crystal & space group & system & method & remark & highest-frequency Γ mode without LO–TO splitting [cm^-1] & experiment \\
\hline
PtIr3Ge2Si2 & Amm2 & - & MACE-MPA-0 (machine-learned potential) & without LO-TO splitting & 289 & - \\
Pb2ZrTiO6 & P4/mmm & in the Ba2ZrTiO6 lattice & SevenNet-0 (machine-learned potential) & without LO-TO splitting & 666 & - \\
ordered Hf0.2Ti0.8N & R-3m & - & PBE & without LO-TO splitting & 576 & - \\
Li2PbSn & P4/mmm & +1.5% [110] uniaxial strain & PBE & without LO-TO splitting & 276 & - \\
α-quartz GeO2 & P3221 & - & PBE & without LO-TO splitting & 882 & highest zone-centre phonon = 960 cm⁻¹ (Raman) \\
VC & Fm-3m & on the lattice of TiC & PBE & without LO-TO splitting & 402 & - \\
BN & P-6m2 & (0001) plane strained biaxially by -2.4% & rev-vdW-DF2 & without LO-TO splitting & 1481 & unstrained BN (hexagonal, AA' stacking, P63/mmc): highest zone-centre phonon = 1367 cm⁻¹ (infrared spectroscopy) \\
Tl2MoO6 & P-31m & - & PET-OMat-S (machine-learned potential) & without LO-TO splitting & 710 & - \\
ZrNbN2 & P4/mmm & -2% uniaxial strain along [110] & PET-OMat-S (machine-learned potential) & without LO-TO splitting & 526 & - \\
In5GaAs6 & P-4m2 & - & r²SCAN & without LO-TO splitting & 248 & - \\
P & Cmce & (010) plane strained biaxially by +0.5% & PBE+D3(BJ) & without LO-TO splitting & 458 & unstrained P (orthorhombic A17 black phosphorus, Cmce): highest zone-centre phonon = 467 cm⁻¹ (Raman) \\
Hg4Se3Te & P3m1 & - & SevenNet-0+D3(BJ) (machine-learned potential) & without LO-TO splitting & 167 & - \\
hcp Al & P6_3/mmc & - & LDA & without LO-TO splitting & 328 & - \\
CoNi2Fe3 & P3m1 & - & PET-OMat-S (machine-learned potential) & without LO-TO splitting & 266 & - \\
GeSi5 & I-4m2 & at 2 GPa & PET-OMAD-S (machine-learned potential) & without LO-TO splitting & 505 & - \\
W5HfCN5 & P3m1 & - & PET-OMAD-S (machine-learned potential) & without LO-TO splitting & 697 & - \\
Cu2InAlO4 & P-3m1 & +3.6% strain along [1-100], no Poisson relaxation & PBE & without LO-TO splitting & 695 & - \\
2H delafossite CuGaO2 & - & - & PBEsol+D4 & without LO-TO splitting & 763 & CuGaO2 (rhombohedral delafossite, R-3m): highest zone-centre phonon = 729 cm⁻¹ (Raman spectroscopy) \\
WGa4 & Immm & - & MACE-MPA-0 (machine-learned potential) & doubtful: it relaxed to a cell whose proportions differ from the given one's by over 8%; without LO-TO splitting & 275 & - \\
BaCd4La & F-43m & - & PET-MAD-S 1.6 (machine-learned potential) & without LO-TO splitting & 141 & - \\
LaNi3B2 & P6/mmm & - & PBEsol & without LO-TO splitting & 523 & - \\
Hf2ZrTiSe8 & I-42m & - & SevenNet-0 (machine-learned potential) & without LO-TO splitting & 236 & - \\
cubic KTaO3 & - & +3% [110] uniaxial strain & LDA & without LO-TO splitting & 565 & unstrained KTaO3 (Pm-3m): highest zone-centre phonon = 546 cm⁻¹ (single crystal, 300 K, hyper-Raman scattering) \\
AlPO4 & I-4 & - & MACE-MPA-0 (machine-learned potential) & without LO-TO splitting & 1084 & - \\